{"formula": "GdVO4", "sg": "I41/amd", "case": "+0.5% uniaxial strain along [110]", "xc": "GGA-PBEsol", "highest spin moment of any atom [μ_B]": 6.784, "strain energy per atom [meV per atom]": 0.045, "uniaxial stress (tension positive) [GPa]": 0.243}
{"formula": "TaWMo2Co12", "sg": "P-6m2", "xc": "GGA-PBEsol", "density of states N(E) averaged over approximately E_F ± 0.4 eV [states/eV per atom]": 0.902, "near-E_F spin polarization [%]": -3.41, "highest spin moment of any atom [μ_B]": 0.258}
{"formula": "NbGaSr2O6", "sg": "I4/m", "xc": "mBJ", "remark": "doubtful", "hole eff. mass (directional harmonic avg.) [m_0]": 1.592}
{"formula": "Sr2Al2O5", "sg": "P4/mmm", "xc": "r²SCAN", "strong-absorption edge at α = 10 × 10⁴ cm⁻¹ [eV]": 5.024, "power reflection coefficient at 589 nm [%]": 9.468, "refractive index at a wavelength of 589 nm": 1.889, "optical constant k at λ = 589 nm": 0.000, "refractive index at a wavelength of 193 nm": 2.107, "optical constant k at λ = 193 nm": 0.200}
{"formula": "LiC2N3", "sg": "Cmcm", "xc": "PET-MAD-S 1.6+D3(BJ) (machine-learned potential)", "softest optical mode frequency at q = 0 (negative if unstable) [cm⁻¹]": 54.35}
{"formula": "RhSeBr", "sg": "P3m1", "case": "on the lattice of RhTeBr", "xc": "rev-vdW-DF2", "C33 [GPa]": 5.03, "C44 [GPa]": 5.60, "ν_VRH": 0.146}
{"formula": "MgCd2Zn3Te6", "sg": "Pmm2", "xc": "GGA-PBEsol", "bulk modulus B [GPa]": 44}
{"formula": "BAlSb2", "sg": "Cm", "xc": "AM05", "volume per atom [A^3/atom]": 19.4}
{"formula": "GdNiIn4Ge2", "sg": "R-3m", "xc": "MACE-MPA-0 (machine-learned potential)", "softest optical mode frequency at q = 0 (negative if unstable) [cm⁻¹]": 48.77}
{"formula": "HgCd6S3Te4", "sg": "R3m", "xc": "r²SCAN", "cell parameter a [Å]": 4.435, "c lattice constant [Å]": 76.11, "mass density [g/cm³]": 5.693, "mean nearest-neighbour distance [Å]": 2.665}
{"formula": "Fe2ReSi", "sg": "Fm-3m", "xc": "GGA-PBEsol", "formation energy per atom [eV per atom]": -0.12}
{"formula": "IrLaSbO6", "sg": "P-31m", "xc": "MS1", "density of states N(E) averaged over approximately E_F ± 0.4 eV [states/eV per atom]": 0.273, "near-E_F spin polarization [%]": -57.80, "highest spin moment of any atom [μ_B]": 0.640}
{"formula": "MnRbTe2", "sg": "I-4m2", "xc": "SCAN+rVV10", "calculated E_gap [eV]": 0.00}
{"formula": "Zn5Sc", "sg": "P6/mmm", "xc": "r²SCAN", "density of states N(E) averaged over approximately E_F ± 0.2 eV [states/eV per atom]": 0.332}
{"formula": "Pb3Y", "sg": "Pm-3m", "case": "with the lattice vectors of CaPb3", "expt.": "unstrained Pb3Y (L1_2, Pm-3m): band gap 0 eV (a metal, no gap)", "xc": "LDA", "calculated E_gap [eV]": 0.00}
{"formula": "Pd2Ta5", "sg": "I4/mmm", "xc": "EAM (force field)", "volume per atom [A^3/atom]": 17.5}
{"formula": "Mg2PN3", "sg": "Cmc2_1", "case": "+1.2% equibiaxial strain in (100)", "xc": "r²SCAN", "CBM effective mass [m_0]": 0.39}
{"formula": "Zn2HgCdSe4", "sg": "Pm", "xc": "HSE", "calculated E_gap [eV]": 1.28}
{"formula": "tungsten diarsenide", "sg": "Cmc2_1", "xc": "PET-MAD-S 1.6 (machine-learned potential)", "G_Hill [GPa]": 104.8, "Hill-averaged Young's modulus [GPa]": 255.1, "energy difference ΔE with respect to the C2/m phase [meV per atom]": 52.72, "ν_VRH": 0.217, "longitudinal sound velocity v_l (polycrystalline) [km s⁻¹]": 5.195, "S-wave velocity of the polycrystalline material [km s⁻¹]": 3.125}
{"formula": "Sr2Ca2AsBiO", "sg": "I4mm", "case": "with the lattice vectors of Sr2Ca2SbBiO", "xc": "HSE", "calculated E_g^dir [eV]": 1.692}
{"formula": "V2RhSbO6", "sg": "P1", "xc": "PBE+U", "volume per atom [A^3/atom]": 11.8}
{"formula": "Mo3S4Se2", "sg": "Cm", "xc": "GFN1-xTB (tight binding)", "remark": "doubtful: it relaxed to a cell whose proportions differ from the given one's by over 8%", "CBM effective mass [m_0]": 0.89}
{"formula": "Al7Ta6", "sg": "R-3m", "xc": "EAM (force field)", "G_Hill [GPa]": 33.71, "Hill-averaged Young's modulus [GPa]": 92.85, "C11 [GPa]": 174.3, "C12 [GPa]": 105.3, "C13 [GPa]": 100.0, "C33 [GPa]": 174.9}
{"formula": "MgK2GeS4", "sg": "I-42m", "xc": "r²SCAN", "volume per atom [A^3/atom]": 23.9}
{"formula": "Cr4ScC4", "sg": "I4/m", "xc": "r²SCAN", "formation energy per atom [eV per atom]": -0.15}
{"formula": "anatase TiO2", "sg": "I41/amd", "case": "+2% biaxial strain in the (001) plane", "expt.": "unstrained TiO2 (anatase, I41/amd): smallest direct gap 3.98 eV (experiment quoted from earlier work)", "xc": "B3LYP", "calculated E_g^dir [eV]": 4.213}
{"formula": "Al3CuPtIr", "sg": "Pmm2", "xc": "GGA-PBEsol", "formation energy per atom [eV per atom]": -0.18}
{"formula": "FeNiSb", "sg": "P-62m", "xc": "MACE-MPA-0 (machine-learned potential)", "remark": "not the ground state", "bulk modulus B [GPa]": 114}
{"formula": "LaGaN2", "sg": "P3121", "case": "-1.2% uniaxial strain along [0001]", "xc": "r²SCAN", "hole eff. mass (directional harmonic avg.) [m_0]": 1.261, "strain energy per atom [meV per atom]": 1.290, "uniaxial stress (tension positive) [GPa]": -2.102}
{"formula": "Ti3Ru4Ni2Al3", "sg": "P-3m1", "xc": "MACE-MPA-0 (machine-learned potential)", "formation energy per atom [eV per atom]": -0.74}
{"formula": "Mo2Ir2Si3Ge", "sg": "P4mm", "xc": "BEEF-vdW", "formation energy per atom [eV per atom]": -0.18}
{"formula": "W3Pd2", "sg": "I4/mmm", "case": "+3% biaxial strain in the (110) plane", "xc": "r²SCAN", "density of states N(E) averaged over approximately E_F ± 0.2 eV [states/eV per atom]": 0.721, "mean biaxial stress (tension positive) [GPa]": 2.143}